Simulation summary

Gd5IrSb4 (space group I4/m) | r2SCAN+rVV10 | average volume per atom 28.9 A^3/atom
BaPt (space group Fm-3m) | DFT (r2SCAN) | average volume per atom 32.6 A^3/atom; vs experiment: BaPt (P63/mmc): volume = 30.01 Å³/atom (293 K, diffraction)
YB6 (space group Pm-3m) | DFT (r2SCAN) | average volume per atom 9.8 A^3/atom
Ca2As (space group I4/mmm) | r2SCAN+rVV10 | average volume per atom 26.9 A^3/atom
MgCuGaSn3As6 (space group P21) | r2SCAN+rVV10 | average volume per atom 25.6 A^3/atom
Mo3Ru2Ir2Zn3 (space group C2/m) | DFT (r2SCAN) | average volume per atom 14.3 A^3/atom
Bi2OS2 (space group Cmcm) | r2SCAN+D4 | average volume per atom 21.8 A^3/atom
InV2O5 (space group Cmcm) | DFT (r2SCAN) | average volume per atom 12.1 A^3/atom
MgSc2Zr2N5 (space group I4/mmm) | DFT (PBEsol) | average volume per atom 11.3 A^3/atom
KBaRh3PtBi4 (space group P-1) | r2SCAN+rVV10 | average volume per atom 24.6 A^3/atom
Hf5Ru3 (space group P4/mmm) | DFT (r2SCAN) | average volume per atom 18.0 A^3/atom
ordered BeSn0.5Si0.5P2 (space group I-4) | r2SCAN+rVV10 | average volume per atom 18.1 A^3/atom